Simulation summary

Task: estimate the AM05 result for CoNiAl$_2$ [Fm$\bar{3}$m, #225].
Answer: V/N 11.6 Å^3/atom

Task: estimate the GW (G0W0@HSE06) result for Hf$_2$ZrTiO$_8$ [C2/m, #12].
Answer: calculated smallest direct gap 4.708 eV

Task: estimate the SOGGA result for PdGa$_6$ [P4/mmm, #123].
Answer: density of states within about 0.2 eV of the Fermi energy 0.327 states/eV per atom

Task: estimate the HSEsol result for Pt$_6$CuSb [P4/mmm, #123] (ordered P4/mmm structure with 67% unlike-atom pairs) (remark: doubtful: it includes the strain energy of another functional's geometry).
Answer: relative energy vs. Fm$\bar{3}$m ordering 0.662 meV/atom

Q: What does SevenNet-0 (machine-learned potential) give for PdNi$_2$SnIn$_6$ [Pm, #6] (remark: doubtful: it relaxed to a cell whose proportions differ from the given one's by over 8%)?
A: The V/N is 21.5 Å^3/atom.

Q: What does hybrid DFT (HSE06) give for silver bismuth disulfide [R3m, #160]?
A: The V/N is 27.5 Å^3/atom.
Experiment gives AgBiS2 (P-3m1) a volume of 22.79 Å³/atom (diffraction).

Task: estimate the DFT (PBEsol) result for AuCu$_4$ [I4/mmm, #139].
Answer: calculated band gap E$_g$ 0.00 eV

Task: estimate the DFT (r2SCAN) result for ZrFeSb [P63mc] (remark: doubtful).
Answer: formation energy per atom -0.40 eV per atom